Calculated properties

TlGeCl3 (space group R3c) by rev-vdW-DF2 => ΔHf -1.04 eV atom⁻¹
K2Pd2In (space group P4/nmm), wavelength: 633, thickness: 10 by r²SCAN => lowest plasma energy Ep over electric-field directions 1.62 eV, intermediate principal plasma energy normalized to the largest 1, optical transmission window width above the lowest-energy plasmon 0.00 eV, reflectance at 633 nm 61 %, quasi-static Q_LSPR (−ε1/ε2) at 633 nm 1.25, L* value 76
RbNaNiF6 (space group F-43m), temperature: 300 by self-consistent phonons (a learned potential corrected by PBEsol, on DFT's structure as the potential relaxed it when warm) => lowest static phonon frequency in the superlattice at 300 K (SCPH, PBEsol-corrected potential) -46 cm-1, static ω_min of the cell-doubling modes (SCPH, 300 K, PBEsol-corrected potential) -41 cm-1, static SCPH frequency of the lowest Γ-point optical mode at 300 K with a PBEsol-corrected potential 7 cm-1, static frequency of the lowest zone-center optical phonon, if polar, at 300 K (SCPH, PBEsol-corrected potential) 7 cm-1, lattice anharmonicity σ from SCPH at 300 K, structure optimised using a machine-learned force field with a PBEsol correction 0.35, atomic volume at 300 K from SCPH with a PBEsol-corrected machine-learning potential 15.58 A^3/atom
LaCuTeS (space group P2_1/c) by r²SCAN+rVV10 => volume 23.4 A^3/atom; vs measured: volume 23.46 Å³/atom (153 K, diffraction)
Ba4Sb2ICl (space group R-3m) by an optimally tuned hybrid (PBE-based) => tuned short-range exact-exchange mixing parameter 35.7 %, Wannier function spread (tuning orbital) 5.25 Å²
Na2PdCuH6 (space group Fm-3m) by anisotropic Eliashberg theory in r²SCAN => anisotropic Eliashberg Tc (r2SCAN) 4.2 K
K2Al2Sb2O7 (space group P-3m1) by HSE06 => ΔHf -2.20 eV atom⁻¹
LuZrSb (space group P4/nmm) by r²SCAN+rVV10 => ΔHf -0.87 eV atom⁻¹